crystal	space group	system	measured	theory	remark	result
Al7N5P2	I-4m2, tetragonal	-	-	PET-MAD-S 1.6 (machine-learned potential)	-	elastic constant C44 122.2 GPa; Poisson's ratio (Hill average) 0.268; Vickers hardness (empirical estimate) 12.96 GPa; longitudinal speed of sound in a polycrystal 9.531 km/s; transverse speed of sound in a polycrystal 5.367 km/s; elastic Debye temperature 760.6 K
La3CuHfSe7	P6_3, hexagonal	-	-	PBEsol	doubtful: it relaxed to a cell whose proportions differ from the given one's by over 8%	hole mass (harmonic mean over directions) 1.105 m_e
C6H8N10O10	P-1, triclinic	(010) biaxial strain, ε = -0.8%	unstrained C6H8N10O10 (P-1): volume = 10.11 Å³/atom (173 K, diffraction)	HSE06+D3	-	volume 10.0 Å³/atom
C6H11NO5	P1, triclinic	under uniaxial strain of +1.5% in the [010] direction	-	DD-r2SCANH	-	calculated band gap 9.23 eV
Ta2Cr	I4/mmm, tetragonal	under uniaxial strain of +0.5% in the [110] direction	-	HSEsol+SOC	-	volume 15.5 Å³/atom
MnCo2In3	P4/mmm, tetragonal	-	-	r²SCAN	-	elastic constant C13 59.36 GPa; elastic constant C33 95.54 GPa; elastic constant C44 63.33 GPa; largest spin moment on one atom 3.844 μB; Poisson's ratio (Hill average) 0.263; longitudinal speed of sound in a polycrystal 3.920 km/s
MoPd4Ag	Pmmm, orthorhombic	(010) biaxial strain, ε = +2.4%	-	WC	-	calculated band gap 0.00 eV
Sc4PtPd2Zn	R-3m, rhombohedral	-	-	r²SCAN	-	bulk modulus 115 GPa
Cd2MnPN4	Amm2	on the lattice of Zn2MnPN4	-	WC	-	largest spin moment on one atom 3.293 μB
TiIrO3	R-3m, rhombohedral	-	-	r²SCAN	doubtful: it relaxed to a cell whose proportions differ from the given one's by over 8%	density of states within about 0.2 eV of the Fermi level 0.485 states/eV per atom; spin polarisation near the Fermi level 70.20 %; largest spin moment on one atom 1.444 μB
LaSc2ZnN	P4/mmm, tetragonal	-	-	HISS	-	bulk modulus 92 GPa
C22H18N2O2S4	P2_1/c, monoclinic	P = 2 GPa	C22H18N2O2S4 (P21/c) at ambient pressure: volume = 11.51 Å³/atom (298 K, diffraction)	HSE06+D3(BJ)	doubtful: the cell isn't fully relaxed	volume 9.6 Å³/atom
Mo2Zn2C	P6_3/mmc, hexagonal	-	-	r²SCAN	-	density of states within about 0.2 eV of the Fermi level 0.733 states/eV per atom
BaMoAsO6	P-31m, trigonal	-	-	HSE06	-	net moment 0.11 μB/atom
ordered HgSe0.6Te0.4	Imm2, orthorhombic	P = 4 GPa	-	r²SCAN	doubtful	longest distance from Hg to its first shell of neighbours 2.860 Å
PdPt4	C2/m, monoclinic	P = 8 GPa	-	OFR2	-	density of states within about 0.2 eV of the Fermi level 1.765 states/eV per atom
SrAg2S2	I4_1/amd, tetragonal	-	-	HLE17	-	calculated smallest direct gap 2.787 eV
W4Ru3Ir	Fmm2	-	-	PBEsol	-	density of states within about 0.2 eV of the Fermi level 0.964 states/eV per atom
YCuS2	C2/m, monoclinic	-	YCuS2 (Pnma): volume = 21.06 Å³/atom (diffraction)	r²SCAN	-	volume 20.5 Å³/atom
BC2V6	R-3	+1% biaxial strain in the (0001) plane	-	r²SCAN	-	lattice constant a 5.068 Å; lattice constant c 13.55 Å; density 5.629 g/cm³; mean distance to the nearest neighbour 2.042 Å; shortest distance from B to its first shell of neighbours 2.081 Å; longest distance from B to its first shell of neighbours 2.081 Å
CrB-type TaB	-	(001) biaxial strain, ε = +1%	unstrained TaB (Cmcm): volume = 11.21 Å³/atom (diffraction)	CHGNet 0.3.0 (machine-learned potential)	-	volume 11.4 Å³/atom
Hf3RuRh2	P4/mmm	at 4 GPa	-	r²SCAN	-	density of states within about 0.2 eV of the Fermi level 0.673 states/eV per atom
Mn3N	P6_322, hexagonal	(10-10) biaxial strain, ε = +0.8%	-	PBEsol	-	volume 9.5 Å³/atom
C20H18F2N2O4	P-1, triclinic	P = 0.5 GPa	-	rVV10	-	lattice constant a 7.473 Å; lattice constant b 10.81 Å; lattice constant c 11.01 Å; density 1.651 g/cm³; mean distance to the nearest neighbour 1.184 Å; shortest distance from O to its first shell of neighbours 1.038 Å